Computed values

Q: What does PET-MAD-S 1.6 (machine-learned potential) give for CaPbSn$_2$O$_6$ (space group Pmm2) (at 12 GPa)?
A: The volume is 12.5 Å³/atom.

Task: estimate the SevenNet-l3i5 (machine-learned potential) result for cubic Pb2HfNbO6 (space group Fm-3m).
Answer: volume 14.1 Å³/atom

Q: What does r2SCAN give for ZrPd$_6$Ga (space group Amm2)?
A: The volume is 15.4 Å³/atom.

Q: What does AM05 give for thallium cobalt trichloride (TlCoCl$_3$) (space group P6$_3$/mmc) (parallel (FM) spin order)?
A: The volume is 23.6 Å³/atom.

Q: What does PBEsol give for CdSr$_2$MnO$_5$ (space group Immm) (remark: not the ground state)?
A: The volume is 13.3 Å³/atom.

Q: What does r2SCAN give for CaBi$_2$O$_6$ (space group P-31m) ((10-10) in-plane biaxial strain of -0.5%)?
A: The volume is 14.7 Å³/atom.

Q: What does SevenNet-0 (machine-learned potential) give for YZnAl (space group P6$_3$/mmc) ((0001) in-plane biaxial strain of -3.6%)?
A: The volume is 20.5 Å³/atom.

Q: What does HSE06 give for PtAl$_4$Ge (space group P4/mmm)?
A: The volume is 17.8 Å³/atom.

Task: estimate the r2SCAN+rVV10 result for Ge$_2$Sn$_3$ZnO$_6$ (space group P4mm) (at 0.5 GPa).
Answer: volume 15.4 Å³/atom

Q: What does MS0 give for body-centered cubic tin?
A: The volume is 25.7 Å³/atom.
When Sn (I41/amd) is measured, the volume is 27.05 Å³/atom (diffraction).

Task: estimate the r2SCAN result for MAX-phase Ta$_2$GaC (+1.5% axial strain in the [1-100] direction).
Answer: volume 14.3 Å³/atom

Q: What does SCAN give for Lu2CN2O2 (space group P63/mmc)?
A: The volume is 13.0 Å³/atom.

Task: estimate the SCAN result for LiAg2BiCl6 (space group R3).
Answer: volume 24.1 Å³/atom

Q: What does SevenNet-0 (machine-learned potential) give for SrBi2Se6 (space group P-31m)?
A: The volume is 32.7 Å³/atom.

Task: estimate the PET-OMat-S (machine-learned potential) result for Cr2NiIr5 (space group I4/mmm).
Answer: volume 13.6 Å³/atom

Q: What does PBEsol give for RuRh$_4$Ni$_5$ (space group P3m1) ((0001) in-plane biaxial strain of +1.5%)?
A: The volume is 12.4 Å³/atom.

Q: What does PET-OMat-S (machine-learned potential) give for Pt$_3$S$_3$TeSe$_2$ (space group Cm) (remark: doubtful: it relaxed to a cell whose proportions differ from the given one's by over 8%)?
A: The volume is 22.6 Å³/atom.

Q: What does PBEsol give for Hf$_2$ZrSiC$_4$ (space group P3m1) (ordered P3m1 structure with 10% unlike-atom pairs)?
A: The volume is 14.4 Å³/atom.

Task: estimate the r2SCAN result for Ta2NbW8 (space group C2/m) (at 1.5 GPa).
Answer: volume 16.3 Å³/atom

Task: estimate the MS1 result for Si$_2$BGe (space group C2/m) (remark: doubtful: a label or description may not fit the structure that was computed).
Answer: volume 17.8 Å³/atom

Q: What does optB88-vdW give for C (space group I4/mmm)?
A: The volume is 7.3 Å³/atom.
In the lab, C (Fd-3m) shows a volume of 5.67 Å³/atom (293 K, diffraction).

Task: estimate the r2SCAN result for LiNbPt$_2$ (space group P4/mmm).
Answer: volume 14.4 Å³/atom

Task: estimate the WC result for ordered SnCdSe$_{1.5}$Te$_{0.5}$ (space group C2/m).
Answer: volume 25.5 Å³/atom

Q: What does PBEsol give for CoPd$_2$Cu$_3$Sn$_6$ (space group P3m1)?
A: The volume is 18.4 Å³/atom.